In the lab, MnCoGe (hexagonal Ni2In-type, P63/mmc) shows an ordered moment of 2.4 μB (for Mn, NMR). We ran PBEsol on tetragonal MnCoGe in I4mm and found that its elastic constant C12 is 112.3 GPa, its elastic constant C13 is 167.8 GPa, its elastic constant C33 is 234.1 GPa, its elastic constant C44 is 94.77 GPa, its largest spin moment on one atom is 2.103 μB and its Poisson's ratio (Hill average) is 0.338.

When cubic MnPd2Li in Fm-3m is calculated with PBEsol, the elastic constant C12 is 104.1 GPa, the elastic constant C44 is 73.27 GPa, the largest spin moment on one atom is 3.808 μB, the Poisson's ratio (Hill average) is 0.322, the longitudinal speed of sound in a polycrystal is 4.742 km/s and the transverse speed of sound in a polycrystal is 2.432 km/s.